Task: estimate the r²SCAN+U result for CoCuSrF7 [C2/c].
Answer: modulus of elasticity in shear 30 GPa and Young's modulus 77 GPa

Task: estimate the r2SCAN result for In3MnBa [Pm-3m].
Answer: site magnetic moment (max.) 3.18 μ_B, saturation magnetisation μ_0M_s 0.00 T, absolute DOS spin polarization at EF 0.00 % and energy advantage of parallel spin alignment over the best alternative arrangement -333 meV per magnetic atom

Q: What does r2SCAN give for Zn4Te3Se [I-42m]?
A: The band gap temperature coefficient near 300 K at fixed lattice (r2SCAN phonons) is -0.292 meV/K.

Task: estimate the r²SCAN+D4 result for the (012) surface of cyclododecasulfur (S).
Answer: surface energy per unit area 0.12 J/m²

Q: What does r²SCAN+rVV10 give for orthorhombic Ca2Si [Pnma]?
A: The modulus of elasticity in shear is 25 GPa and the Young's modulus is 61 GPa.

Task: estimate the r²SCAN+rVV10 result for the (110) surface of MgPo [F-43m].
Answer: surface energy per unit area 0.39 J/m²

Task: estimate the r²SCAN+rVV10 result for ZrC2N4 [Pbca].
Answer: theoretical smallest direct band-gap energy Eg,dir 1.45 eV

In the lab, Co3Se4 (C2/m) shows a volume of 16.29 Å³/atom (diffraction).
Q: What does r2SCAN give for spinel Co3Se4?
A: The volume is 17.8 Å3/atom.

Task: estimate the r²SCAN+rVV10 result for CrTeI [P21/m].
Answer: formation energy from the elements -0.54 eV/atom

Task: estimate the r2SCAN result for Be15SiB2C6 [Imm2].
Answer: modulus of elasticity in shear 218 GPa and Young's modulus 475 GPa

Q: What does r2SCAN give for the (103) surface of ZrWN2 [Pnma]?
A: The surface energy per unit area is 2.00 J/m².

Task: estimate the r²SCAN+rVV10 result for Sc3BiO6 [Pbcm].
Answer: formation energy from the elements -3.24 eV/atom